First-principles data

1. zinc silicon nitride (ZnSiN2) [P3m1]: DFT-PBEsol (remark: without LO-TO splitting) ω_max(Γ) 1000 cm-1
2. NaAgCo2O4 [C2/m]: PET-MAD-S 1.6 (machine-learned potential) G_Hill 54.78 GPa, Hill-averaged Young's modulus 148.2 GPa, Poisson's ratio from the Hill-averaged bulk and shear moduli 0.353, isotropic aggregate V_P 6.064 km/s, isotropic aggregate V_S 2.890 km/s, elastic Debye temperature θ_D 450.8 K
3. strontium iodide (SrI2) [Pnma]: HSE06@PBE computed energy band gap 4.71 eV
4. 2H epsilon-gallium selenide, nanosheet, layer number N = 1: DFT (LDA) formation energy -0.52 eV atom⁻¹
5. PtCoAl [I4mm], (100) surface, 5.5 Å film: DFT-PBEsol density of states N(E) averaged over approximately E_F ± 0.2 eV 0.892 states/eV per atom, degree of spin polarisation around E_F -56.65 %, maximum site-projected spin moment 1.734 μB
6. NiAs-type nickel bismuthide [P63/mmc], (10-10) surface plane, slab thickness = 3.6 Å: DFT-PBEsol surface energy γ 0.80 J/m²
7. RuAsN [Pmn21], (100) surface plane, slab thickness = 5.7 Å: DFT-PBEsol mean nearest-neighbour distance 1.914 angstrom, distance between the top and bottom atomic planes of the slab 5.264 angstrom, smallest interatomic separation 1.823 angstrom
8. alpha-AlF3 [R-3c], Ni substituting for Al, 1 in 8: DFT-PBEsol total spin moment per cell 1 μB, maximum site-projected spin moment 0.804 μB
9. Zr2N (zirconium nitride) [P42/mnm], (001) surface plane, slab thickness = 6.6 Å: r2SCAN+rVV10 workfunction 3.13 eV
10. PtGeSb2Te5 [P3m1], neutral Sb-site vacancy (site 2 of 2), pure-element reservoirs, 36-atom supercell: rev-vdW-DF2 E_f -0.43 eV
11. iron diarsenide (FeAs2) [Pnnm]: SevenNet-l3i5 (machine-learned potential) volume per atom 15.4 Å³/atom; vs experiment: volume 15.19 Å³/atom (diffraction)
12. AlV2Re [Fm-3m]: PET-OMAD-S (machine-learned potential) bulk modulus B 210 GPa